Simulation summary

monoclinic VNiSi (P21/m, No. 11) by DFT-r2SCAN => volume 12.2 Å³/atom
orthorhombic Ba2HgAsP (Cmc21, No. 36) by r²SCAN+rVV10 => volume 31.2 Å³/atom
Sc5Pd2Pt (I4/mcm) by DFT-r2SCAN => volume 20.0 Å³/atom
RbCdSbS3 (P21/m) by r²SCAN+rVV10 => volume 29.7 Å³/atom
monoclinic Ac4AgO7 (C2/m, No. 12) by DFT-r2SCAN => volume 17.3 Å³/atom
BaZn2(SeO3)2Cl2 (R-3m) by DFT-r2SCAN => volume 16.6 Å³/atom
monoclinic La8IrPt2C (P2/m, No. 10) by DFT-r2SCAN => volume 32.5 Å³/atom
monoclinic AsIF3 (Pc, No. 7) by r²SCAN+rVV10 => volume 21.2 Å³/atom
TlICl4 (Fddd) by r²SCAN+rVV10 => volume 31.6 Å³/atom
orthorhombic La4Ni3Rh (Pmm2, No. 25) by DFT-r2SCAN => volume 23.0 Å³/atom
rhombohedral La8AsSe3S4 (R-3m, No. 166) by r²SCAN+rVV10 => volume 26.8 Å³/atom
triclinic Hg2CdO2(SO4) (P-1, No. 2) by DFT-r2SCAN => volume 14.8 Å³/atom [expt.: volume 14.59 Å³/atom (diffraction)]